When Mg7Sb (P-6m2) is calculated with DFT-PBEsol, the density of states within about 0.2 eV of the Fermi level is 0.354 states/eV per atom.

When Mg2In3 (R-3m) is calculated with AM05 (remark: doubtful), the density of states within about 0.2 eV of the Fermi level is 0.375 states/eV per atom.

When TaVSn (Imma) is calculated with WC, the density of states within about 0.2 eV of the Fermi level is 0.794 states/eV per atom.

When BGa4P4Sb (R3m) is calculated with DFT-PBEsol, the density of states within about 0.2 eV of the Fermi level is 0.122 states/eV per atom.

We ran DFT-PBEsol on scandium disilicide (ScSi2) (Cmcm) and found that its density of states within about 0.2 eV of the Fermi level is 0.357 states/eV per atom.

We ran DFT (LDA) on ZnLaPtAu (R3m) and found that its density of states within about 0.2 eV of the Fermi level is 0.454 states/eV per atom and its mean Fermi velocity is 6.132 10⁵ m/s.

We ran DFT-PBEsol on VWCN (Pmn21) (same cell size and shape as NbWCN) and found that its density of states within about 0.2 eV of the Fermi level is 0.153 states/eV per atom.

We ran HSE12+SOC on Ca6PtAg (Amm2) and found that its density of states within about 0.2 eV of the Fermi level is 0.550 states/eV per atom.

We ran DFT (LDA) on Sc2RhZn3 (R-3m) and found that its density of states within about 0.2 eV of the Fermi level is 0.820 states/eV per atom.

We ran DFT (r2SCAN) on RuZn2Ge (P63/mmc) and found that its density of states within about 0.2 eV of the Fermi level is 0.471 states/eV per atom.

When Ba2Zn3Ag (R-3m) is calculated with hybrid DFT (HSE06), the density of states within about 0.2 eV of the Fermi level is 0.735 states/eV per atom.

We ran HSEsol on silver (Ag) (Fm-3m) and found that its density of states within about 0.2 eV of the Fermi level is 0.233 states/eV per atom and its mean Fermi velocity is 16.21 10⁵ m/s.

We ran r2SCAN+SOC on Ta5Pb (Cmmm) and found that its density of states within about 0.2 eV of the Fermi level is 0.664 states/eV per atom.

When AuAl (P63/mmc) (same cell size and shape as AuSn) is calculated with LAK, the density of states within about 0.2 eV of the Fermi level is 0.513 states/eV per atom and the mean Fermi velocity is 8.707 10⁵ m/s.

When RbReCl6 (R-3) (+1% biaxial strain in the (10-10) plane) is calculated with DFT-PBEsol, the density of states within about 0.2 eV of the Fermi level is 0.572 states/eV per atom, the spin polarisation near the Fermi level is 99.98 %, the largest spin moment on one atom is 1.252 μB, the energy relative to the unstrained cell is 0.347 meV/atom and the mean in-plane stress, positive in tension is 0.194 GPa.

We ran rVV10 on Ru6GeSi2 (P-62m) and found that its density of states within about 0.2 eV of the Fermi level is 0.941 states/eV per atom.

When MoAl (Cm) (same cell size and shape as VAl) is calculated with DFT-PBEsol, the density of states within about 0.2 eV of the Fermi level is 0.689 states/eV per atom, the Drude plasma energy (mean over directions) is 3.111 eV and the resistivity times mean free path, ρλ (mean over directions) is 15.29 10⁻¹⁶ Ω m².

We ran PBEsol+SOC on HfTaCu (I4mm) and found that its density of states within about 0.2 eV of the Fermi level is 1.119 states/eV per atom and its mean Fermi velocity is 3.052 10⁵ m/s.

When BaZnAgSnGe (Imm2) is calculated with HSEsol, the density of states within about 0.2 eV of the Fermi level is 0.256 states/eV per atom.

When Hf3CN2 (P-62m) is calculated with hybrid DFT (HSE06), the density of states within about 0.2 eV of the Fermi level is 0.492 states/eV per atom.

When Ti2Pt (I4/mmm) is calculated with WC, the density of states within about 0.2 eV of the Fermi level is 0.603 states/eV per atom and the mean Fermi velocity is 4.655 10⁵ m/s.

When blue gold (AuIn2) (under biaxial strain of +1% in the (110) plane) is calculated with r2SCAN-L, the density of states within about 0.2 eV of the Fermi level is 0.356 states/eV per atom, the mean Fermi velocity is 11.54 10⁵ m/s, the energy relative to the unstrained cell is -1.036 meV/atom and the mean in-plane stress, positive in tension is 0.726 GPa.

We ran r2SCAN+SOC on ordered W0.5Mo0.5GeSi (Amm2) and found that its density of states within about 0.2 eV of the Fermi level is 0.096 states/eV per atom.

Measurements on MnGa4 (cubic PtHg4 type, Im-3m) find an ordered moment of 0.8 μB (for Mn, 1.5 K, neutron powder diffraction). When MnGa4 (Pnnm) is calculated with WC (remark: not the ground state), the density of states within about 0.2 eV of the Fermi level is 0.444 states/eV per atom, the spin polarisation near the Fermi level is -13.01 % and the largest spin moment on one atom is 3.297 μB.